DFT results

Formula & Space group & experiment & Theory & Remark & Bulk modulus [GPa] \\
\hline
trigonal SnInZnNi & No. 156 & - & SevenNet-0 (machine-learned potential) & - & 76 \\
trigonal MoTiN₂ & No. 156 & - & PET-MAD-S 1.6 (machine-learned potential) & - & 219 \\
hexagonal GaAlBaO₃Br₂ & No. 190 & - & SevenNet-0 (machine-learned potential) & - & 37 \\
wurtzite SiGe & No. 186 & - & r²SCAN+rVV10 & - & 86 \\
Sc2ZnSn & P4/mmm & - & SevenNet-l3i5 (machine-learned potential) & doubtful: it relaxed to a cell whose proportions differ from the given one's by over 8% & 66 \\
tetragonal Si₃C₂Ge & No. 119 & - & LDA & - & 150 \\
monoclinic TiWTa₂O₈ & No. 6 & - & MACE-MPA-0 (machine-learned potential) & doubtful: it relaxed to a cell whose proportions differ from the given one's by over 8% & 168 \\
Rb2PbCdF6 & P4/mmm & - & PET-MAD-S 1.6 (machine-learned potential) & - & 50 \\
trigonal NiCo₈Fe & No. 156 & - & EAM (force field) & - & 179 \\
tetragonal Ga₂Co & No. 123 & - & PBEsol & - & 130 \\
rhombohedral Sb2Se3 & R-3m & Sb2Se3 (Pnma): bulk modulus 30 GPa (powder, pressure-volume equation of state) & LDA & - & 53 \\
CaTaNb2O6 & Amm2 & - & SevenNet-l3i5 (machine-learned potential) & - & 135 \\